Ca3LaSe4 [Cmmm], -2.25% uniaxial strain along [010], other dimensions held by vdW-DF-cx -> electronic DOS in a window of about ±0.2 eV centered on the Fermi energy 0.274 states/eV per atom
ZrNbTa₂Ge₂ [P4mm, #99] by DFT (LDA) -> electronic DOS in a window of about ±0.2 eV centered on the Fermi energy 0.451 states/eV per atom
Au₂AgSn₄ [R-3m, #166], with the lattice vectors of Pt₂AgSn₄ by DFT-r2SCAN -> electronic DOS in a window of about ±0.2 eV centered on the Fermi energy 0.363 states/eV per atom
Ta₃RhFe₂Al₃ [P-62m, #189], with the lattice vectors of Hf₃RhFe₂Al₃ by DFT-HSE06 -> electronic DOS in a window of about ±0.2 eV centered on the Fermi energy 0.242 states/eV per atom, spin polarisation near the Fermi level 27.12 %, maximum local spin moment 2.898 Bohr magnetons
Hf₅C₄O [R-3m, #166], -1% strain applied along the [11-20] axis by DFT-PBEsol -> electronic DOS in a window of about ±0.2 eV centered on the Fermi energy 0.269 states/eV per atom, strain energy 1.631 meV atom⁻¹, longitudinal stress in uniaxial tension (+) or compression (−) -4.268 GPa
Y₃Co₂Sn₄ [P-6, #174] by DFT-PBEsol -> electronic DOS in a window of about ±0.2 eV centered on the Fermi energy 0.337 states/eV per atom
Sc₄AsO₄ [I4/m, #87] by DFT-r2SCAN -> electronic DOS in a window of about ±0.2 eV centered on the Fermi energy 0.257 states/eV per atom
ordered Mg₀.₅Cd₀.₅CoNiIn [P-4m2, #115], at p = 2 GPa by DFT-PBEsol -> electronic DOS in a window of about ±0.2 eV centered on the Fermi energy 0.638 states/eV per atom, spin polarisation near the Fermi level 8.50 %, maximum local spin moment 0.401 Bohr magnetons, magnetocrystalline anisotropy K per atom (K > 0 for an easy axis) -0.006 meV atom⁻¹, volumetric magnetocrystalline anisotropy Kmc (positive for easy axis, negative for easy plane) -0.069 MJ/m³, orbital contribution to the magnetic moment of the most magnetic element 0.039 Bohr magnetons
TaFe7 [Fm-3m], on the lattice of TaPd7 by DFT (LDA) -> electronic DOS in a window of about ±0.2 eV centered on the Fermi energy 1.418 states/eV per atom, spin polarisation near the Fermi level -84.71 %, maximum local spin moment 2.969 Bohr magnetons
Sc₄AsTe₄ [C2/m, #12] by DFT-HSE06 -> electronic DOS in a window of about ±0.2 eV centered on the Fermi energy 0.264 states/eV per atom
ordered GaAsSe₁.₅Te₁.₅ [P2/m, #10], -1% strain applied along the [010] axis by MS0 -> electronic DOS in a window of about ±0.2 eV centered on the Fermi energy 0.349 states/eV per atom
Mo₅CoPd₃Pt [Pmm2, #25] by vdW-DF2 -> electronic DOS in a window of about ±0.2 eV centered on the Fermi energy 0.955 states/eV per atom, spin polarisation near the Fermi level 3.40 %, maximum local spin moment 0.644 Bohr magnetons
B2 NiAl [Pm-3m] by LAK -> electronic DOS in a window of about ±0.2 eV centered on the Fermi energy 0.435 states/eV per atom, ⟨vF⟩ 7.003 10⁵ m/s, ΔE relative to the CuPt-type structure -251.3 meV atom⁻¹
Pd3Se4 [C2/m] by HSE12s -> electronic DOS in a window of about ±0.2 eV centered on the Fermi energy 0.352 states/eV per atom
Ti5N4 [R-3m] by DFT-PBEsol -> electronic DOS in a window of about ±0.2 eV centered on the Fermi energy 0.624 states/eV per atom
FePd [R-3m, #166] by DFT-r2SCAN -> electronic DOS in a window of about ±0.2 eV centered on the Fermi energy 0.832 states/eV per atom, ⟨vF⟩ 4.082 10⁵ m/s, spin polarisation near the Fermi level -69.07 %, maximum local spin moment 3.106 Bohr magnetons [lab value: FePd (P4/mmm): ordered moment 3.01 μB (for Fe, extrapolated from room temperature to 0 K, by neutron diffraction)]
CaPdSn₂ [Cmcm, #63], with the lattice vectors of BaPdSn₂ by HSEsol -> electronic DOS in a window of about ±0.2 eV centered on the Fermi energy 0.376 states/eV per atom
LiUFe₄P₄ [Cmmm, #65] by DFT-HSE06 -> electronic DOS in a window of about ±0.2 eV centered on the Fermi energy 0.412 states/eV per atom
Fe₅CoNi [R3m, #160], (10-10) in-plane biaxial strain of +4.5% by DFT-PBEsol (remark: doubtful: the cells may be in different spin or electronic states, so their differences needn't come from the stated change) -> electronic DOS in a window of about ±0.2 eV centered on the Fermi energy 1.232 states/eV per atom, spin polarisation near the Fermi level -18.51 %, maximum local spin moment 2.294 Bohr magnetons, strain energy 21.96 meV atom⁻¹, mean in-plane stress (negative in compression) 2.742 GPa
ZrNbSe₂Te₂ [P-3m1, #164] by DFT-HSE06 -> electronic DOS in a window of about ±0.2 eV centered on the Fermi energy 0.445 states/eV per atom
SrTeSe₂ [P4mm, #99] by DFT (LDA) (remark: doubtful: the k-mesh, or the interpolation on it, may be too coarse) -> electronic DOS in a window of about ±0.2 eV centered on the Fermi energy 0.027 states/eV per atom
ordered WGe₀.₅Sn₁.₅ [Cm, #8], +6.75% shear, axes [010] and [001] by DFT-PBEsol -> electronic DOS in a window of about ±0.2 eV centered on the Fermi energy 0.308 states/eV per atom, strain energy 35.88 meV atom⁻¹, shearing stress (τ) 9.409 GPa
ZrFe₅B₂ [Immm, #71], spin-paired calculation by DFT-r2SCAN -> electronic DOS in a window of about ±0.2 eV centered on the Fermi energy 1.500 states/eV per atom, ΔE relative to the FM-initialized calculation 696.2 meV per Fe atom
TaNb3AsP3 [Cm], at 5 GPa by rSCAN -> electronic DOS in a window of about ±0.2 eV centered on the Fermi energy 0.124 states/eV per atom
Rh₃PtCu₄ [P2/m, #10], at p = 12 GPa by LAK -> electronic DOS in a window of about ±0.2 eV centered on the Fermi energy 0.742 states/eV per atom
NiCoSn₈ [C222, #21], with the lattice vectors of NiAuSn₈ by r2SCAN+rVV10 -> electronic DOS in a window of about ±0.2 eV centered on the Fermi energy 0.474 states/eV per atom
Nb₆GaGe [Pm-3, #200] by DFT-PBEsol -> electronic DOS in a window of about ±0.2 eV centered on the Fermi energy 1.373 states/eV per atom
Sc₅HfLi₄ [P4/mmm, #123], with the lattice vectors of Sc₅HfCu₄ by DFT-r2SCAN -> electronic DOS in a window of about ±0.2 eV centered on the Fermi energy 1.183 states/eV per atom, VRH shear modulus G 26.86 GPa, E_VRH 72.02 GPa, single-crystal elastic constant C11 105.2 GPa, single-crystal elastic constant C12 58.02 GPa, single-crystal elastic constant C13 64.72 GPa
AgCuZnGeTe₄ [I-4, #82] by DFT-PBEsol -> electronic DOS in a window of about ±0.2 eV centered on the Fermi energy 0.117 states/eV per atom
Y2FeC2 [C2/m], spins ferromagnetic by DFT (LDA) -> electronic DOS in a window of about ±0.2 eV centered on the Fermi energy 0.652 states/eV per atom, spin polarisation near the Fermi level 10.81 %, maximum local spin moment 0.496 Bohr magnetons
Ru2NiAl3 [P4/mmm] by DFT (LDA) -> electronic DOS in a window of about ±0.2 eV centered on the Fermi energy 0.590 states/eV per atom
V5W2 [R-3m] by DFT-PBEsol -> electronic DOS in a window of about ±0.2 eV centered on the Fermi energy 1.255 states/eV per atom